Simulation summary

Within WC, PtPd4RuSi3 (Pm, monoclinic) is found to have an electronic density of states near the Fermi level (within about 0.2 eV) of 0.392 states/eV per atom.

In5AlP6 (Cm, monoclinic) was studied in HSE06@PBE, where its calculated smallest direct gap equals 1.718 eV.

rock-salt lithium chloride was studied in SCAN, where its cell volume per atom equals 16.7 Å3/atom. In the lab, it shows a volume of 17.00 Å³/atom (diffraction).

InAl2BSb4 (P3m1) was studied in PET-OMAD-S (machine-learned potential), where its enthalpy of formation equals 0.18 eV atom⁻¹.

B4 magnesium selenide was studied in PBE, where its calculated smallest direct gap equals 2.554 eV. As measured, MgSe (zinc blende, F-43m) has a band gap of 4.05 eV (300 K).

Ga2TeSe (P-6m2, hexagonal) (P-6m2-ordered, unlike-pair fraction 35%) was studied in PET-OMAD-S+D3(BJ) (machine-learned potential), where its enthalpy of formation equals -0.36 eV atom⁻¹.

yttrium tribromide (Pm-3m, cubic) was studied in PBE, where its bulk modulus equals 29 GPa.

RuCoNi2Si8 (P2/m) (+1.2% biaxial strain in the (001) plane) was studied in PBE, where its longest Ni bond length in the first coordination shell equals 2.411 Å and its ε⊥ (normal to the (001) plane) equals -0.996 %.

InGa5N6 (P3m1, trigonal) ((0001)-plane biaxial strain: +3%, cell clamped out of plane) was studied in GFN1-xTB (tight binding), where its elastic strain energy equals 15.78 meV atom⁻¹ and its mean in-plane stress σ∥ (positive = tensile) equals 5.795 GPa.

hexagonal lithium zinc antimonide (at a pressure of 6 GPa) was studied in PBE, where its hole effective mass mh* harmonically averaged over directions equals 0.167 mₑ.

Within PET-OMat-S (machine-learned potential), Cu2GaAlTe4 (I-4, tetragonal) is found to have a G_Hill of 22.67 GPa, a Young's modulus (Voigt–Reuss–Hill average) of 58.86 GPa, a C11 of 67.63 GPa, a C12 of 39.18 GPa, a C13 of 39.29 GPa and a C33 of 67.52 GPa.

ZnLu2S4 (Fd-3m, cubic) was studied in PW91, where its electron effective mass m* equals 0.21 mₑ.